Computed values

[HSE06] IrNaS2 (No. 164): theoretical band-gap energy = 2.24 eV
[r2SCAN] Ru2LaB6 (No. 71): volume = 10.3 Å^3/atom
[spin-polarised G₀W₀@HSE06] Fe4CoMgO8 (No. 12): energy of the lowest unoccupied d state relative to the CBM (G0W0 on HSE06) = 0.00 eV
[r2SCAN+U] HfCrRbF7 (No. 38): theoretical density = 4.98 g/cm³, ΔE vs. competing phases = 41 meV per atom
[r2SCAN+rVV10] V4SeS8I4 (No. 129): theoretical band-gap energy = 0.92 eV
[HSE06] MgIn2Te4 (I-42m): volume = 35.9 Å^3/atom
[r2SCAN+rVV10] BaPO3F (No. 62): enthalpy of formation = -3.16 eV per atom
[r2SCAN+rVV10] NbFeTe2 (No. 14) (remark: the magnetic order is undecided): magnetic moment per atom = 0.50 μB per atom
[HSE06] AlHoO3 perovskite (remark: 4f moments left out): magnetic moment per atom = 0.00 μB per atom
[a learned potential, on a structure that the potential relaxed and DFT didn't] Sr3CrN4 (R3m): V_MLIP (MLIP-relaxed geometry, not DFT-relaxed) = 15.50 Å^3/atom, formation energy from a machine-learning potential on its own relaxed structure without DFT relaxation = -0.685 eV per atom, MLP-predicted formation energy with respect to competing phases for a structure relaxed by the MLP only, without DFT = 235 meV per atom; vs experiment: Sr3CrN4 (Pbca): volume 17.02 Å³/atom (293 K, diffraction)
[r2SCAN] RuMnCa2Ge2 (No. 129): volume = 21.1 Å^3/atom
[r2SCAN] MoNbH2 (No. 187): enthalpy of formation = -0.03 eV per atom
[r2SCAN+rVV10] PbB2O3F2 (No. 157): shear modulus of elasticity = 65 GPa, Young's modulus = 156 GPa
[r2SCAN+rVV10] Al2O2ClF (No. 4): theoretical band-gap energy = 5.23 eV
[HSE06] Cs2TlBiF6 (Fm-3m): theoretical minimum direct band gap = 4.10 eV, theoretical band gap with SOC = 2.97 eV, theoretical density = 5.43 g/cm³, ΔE vs. competing phases = 16 meV per atom
[r2SCAN] PdZrH3 (No. 63): enthalpy of formation = -0.46 eV per atom
[HSE06] Dy2SrO4 (No. 62): theoretical density = 7.75 g/cm³, ΔE vs. competing phases = 3 meV per atom
[PBE] CrGd2S4 (No. 122): enthalpy of formation = -1.58 eV per atom
[PBEsol, harmonic] FeTiSb (No. 129), element: Fe: minimum PBEsol ω_opt at Γ (< 0 if imaginary) = 94 cm-1, highest Γ-point phonon frequency without LO-TO splitting (PBEsol) = 265 cm-1, minimum phonon wavenumber over wave vectors that double the unit cell (DFT-PBEsol, negative when imaginary) = 37 cm-1, most negative imaginary-mode wavenumber calculated with the PBEsol functional (0 if none) = 0 cm-1, maximum phonon frequency (PBEsol) = 284 cm-1, average phonon frequency (PBEsol) = 182 cm-1
[HSE06] MnLa3P3Se (No. 160): theoretical minimum direct band gap = 0.86 eV
[r2SCAN] Ag5Ge2Cl9 (No. 2): enthalpy of formation = -0.69 eV per atom
[HSE06] La2Ca3O6 (No. 12): theoretical band-gap energy = 5.14 eV
[r2SCAN] MoSm6Te2 (No. 189): enthalpy of formation = -0.66 eV per atom
[PBE0] PbBaF4 (No. 11), no spin: enthalpy of formation = -3.21 eV per atom